Calculated properties

Calculations on TiMoRu3Ir3 (No. 99) with DFT (r2SCAN) yield a mean atomic volume of 14 Å³ per atom.

Calculations on Ge3NbO8 (No. 115) (at the lattice parameters of Hf3NbO8) with DFT (PBEsol) yield a density of states within about 0.4 eV of the Fermi energy of 0.148 states/eV per atom.

Calculations on Ge9Si (R3m) with GFN1-xTB (tight binding) yield a mean atomic volume of 24 Å³ per atom.

Calculations on InAlAsBi (No. 25) (at the lattice parameters of InAlAsSb) with PBE+D3(BJ) (remark: doubtful) yield a Voigt–Reuss–Hill shear modulus of 23.69 GPa, a Young's modulus E in the Hill approximation of 62.74 GPa, a VRH Poisson's ratio of 0.324, a longitudinal acoustic velocity (polycrystalline average) of 3.851 km s⁻¹, a polycrystalline shear wave velocity of 1.964 km s⁻¹ and a Debye temperature from elastic constants of 213.8 K.

With PET-OMAD-S (machine-learned potential), we obtain for Ga4Al4NP7 (No. 8) (shear strain of +3.6% between the [001] and [010] directions) a strain energy per atom of 3.550 meV per atom and a τ_shear of 1.686 GPa.

With DFT (PBEsol), we obtain for Na2Zn2SiSe (No. 99) an elastic tensor component C33 of 64.22 GPa and an elastic tensor component C44 of 7.58 GPa.

With DFT (PBEsol), we obtain for MgLiSn (No. 216) (uniaxial strain ∥ [111]: +2%) a mean atomic volume of 21 Å³ per atom.

Calculations on fcc Sn with PET-OMat-S (machine-learned potential) yield a mean atomic volume of 28 Å³ per atom. Measurements on Sn (I41/amd) find a volume of 27.06 Å³/atom (298 K, diffraction).

Calculations on Mg3P2 (No. 164) with DFT (PBEsol) yield an enthalpy of formation of -0.6 eV/atom. Experimentally, Mg3P2 (Ia-3) has a formation enthalpy of -464 kJ/mol, or -0.962 eV/atom (298 K).

With AM05, we obtain for AgIn (No. 164) ((0001) biaxial strain, ε = +1%) a mean atomic volume of 21 Å³ per atom.

With rev-vdW-DF2, we obtain for an ultrathin sheet of GeSb2S4 (remark: doubtful) an EA of 5.2 eV.

Calculations on Cu (No. 225) with DFT (r2SCAN) yield a density of states within about 0.2 eV of the Fermi energy of 0.286 states/eV per atom, an average band velocity magnitude at EF of 11.39 10⁵ m/s, a Voigt–Reuss–Hill shear modulus of 57.54 GPa, a Young's modulus E in the Hill approximation of 154.4 GPa, an elastic tensor component C11 of 201.1 GPa and an elastic tensor component C12 of 143.8 GPa. Measurements on it find a shear modulus of 45 GPa (approximate), a Young's modulus of 127.8 GPa (fcc, 300 K, electromagnetic acoustic resonance), a C11 of 168 GPa (single crystal, 300 K) and a C12 of 121 GPa (fcc, single crystal, 298 K).

With PBEsol+SOC, we obtain for RhPb (P63/mmc) (on the lattice of RhSn) a DOS at the Fermi level of 0.334 states/eV per atom and an average band velocity magnitude at EF of 7.779 10⁵ m/s.

Calculations on PbSi3 (R3m) (on the lattice of SnSi3) with DFT (PBEsol) yield a lowest optical phonon frequency at Γ (imaginary shown as negative) of 49.23 cm-1.

Calculations on Sr2PbSnO6 (No. 225) with SevenNet-0 (machine-learned potential) yield a lowest optical phonon frequency at Γ (imaginary shown as negative) of -188.0 cm-1.

Calculations on CuAu-type In0.5Ga0.5As with r2SCANh yield a computed Eg of 0.8 eV. Experiment gives In0.5Ga0.5As (alloy, F-43m) a band gap of 0.81 eV.

With DFT (r2SCAN), we obtain for LaTiGa4 (No. 191) a computed Eg of 0.0 eV.

Calculations on Ru5GeSi2 (P2/m) (-3% biaxial strain in the (100) plane) with DFT (PBE) yield a maximum first-shell Ru–neighbour separation r_max of 3.234 Å and an out-of-plane strain normal to (100) of 4.877 %.

With DFT (PBEsol), we obtain for zinc-blende InP a lattice parameter a of 5.881 Å, a D_calc of 4.760 g cm⁻³ and an average distance from each atom to its closest neighbor of 2.547 Å. Experimentally, it has a = 5.869 Å (sphalerite, 298 K) and a density of 4.78 g/cm³ (single crystal, 298 K).

With DFT (r2SCAN), we obtain for ScCd2InO5 (No. 194) a lattice parameter a of 3.517 Å, a c of 24.35 Å, a D_calc of 5.915 g cm⁻³ and an average distance from each atom to its closest neighbor of 2.154 Å.

Calculations on an ultrathin sheet of ZnGeI6 with PBE0@PBE yield an EA of 5.4 eV.

Calculations on α-Ti with PET-OMAD-S (machine-learned potential) yield a mean atomic volume of 17 Å³ per atom. Experimentally, it has a volume of 17.66 Å³/atom (diffraction).

Calculations on SbBN2 (No. 38) (at the lattice parameters of AlBN2) with rVV10 yield an average distance from each atom to its closest neighbor of 1.539 Å and an average Sb-site bond length (3 nearest neighbors) of 1.892 Å.

With DFT (PBE), we obtain for Lu3NbO7 (Cmcm) (on the lattice of La3NbO7) an average distance from each atom to its closest neighbor of 2.158 Å and a mean distance between the Lu site and its first-shell neighbors of 2.509 Å.